{"formula": "Mg6S5Se", "sg": "No. 156", "xc": "MACE-MPA-0 (machine-learned potential)", "volume per atom [Å³ per atom]": 24}
{"formula": "Cd2InN", "sg": "No. 63", "xc": "revPBE", "near-Fermi-level density of states (DOS, window half-width ≈ 0.2 eV) [states/eV per atom]": 0.264}
{"formula": "TiNbC2", "sg": "No. 123", "xc": "DFT (PBEsol)", "volume per atom [Å³ per atom]": 10}
{"formula": "beta-tellurium(VI) oxide", "case": "-3% biaxial strain in the (0001) plane", "expt.": "unstrained TeO3 (R-3c): band gap 3.1 eV (reanalysis of a published diffuse reflectance spectrum)", "xc": "HSE06@PBE", "calculated energy band gap [eV]": 2.7}